Computed values

* tetragonal Er<sub>2</sub>NiH<sub>6</sub> (space group #139): DFT-r2SCAN cell volume per atom 8 Å³ per atom
* triclinic PbBi<sub>2</sub>MgTi<sub>2</sub>O<sub>9</sub> (space group #1): DFT-HSE06 cell volume per atom 14 Å³ per atom
* monoclinic InSb<sub>2</sub>S<sub>4</sub>Cl (space group #12): r2SCAN+rVV10 cell volume per atom 23 Å³ per atom
* antifluorite Mg2Sn (space group Fm-3m): DFT-r2SCAN cell volume per atom 26 Å³ per atom [experiment: volume = 25.80 Å³/atom (diffraction)]